Within DFT (r2SCAN), Mo₂Fe₃Si [No. 194] is found to have a volume of 12.7 Å³ per atom. Th₂AsON [No. 67] was studied in hybrid DFT (HSE06), where its volume equals 19.5 Å³ per atom. Li₂LuYF₈ [No. 82] was studied in hybrid DFT (HSE06), where its volume equals 11.8 Å³ per atom. TiBeSi [P-6m2] was studied in DFT (r2SCAN), where its volume equals 12.6 Å³ per atom. Within r²SCAN+rVV10, Mn₂P [No. 129] is found to have a volume of 12.6 Å³ per atom. Experimentally, Mn2P (P-62m) has a volume of 12.26 Å³/atom (diffraction). Within DFT (r2SCAN), MgCr₃HfN₅ [No. 11] is found to have a volume of 9.7 Å³ per atom. CuNi₃O₄ [No. 139] was studied in DFT (r2SCAN), where its volume equals 9.1 Å³ per atom. Within DFT (PBE), LiScNiAl₃ [No. 63] is found to have a volume of 16.6 Å³ per atom.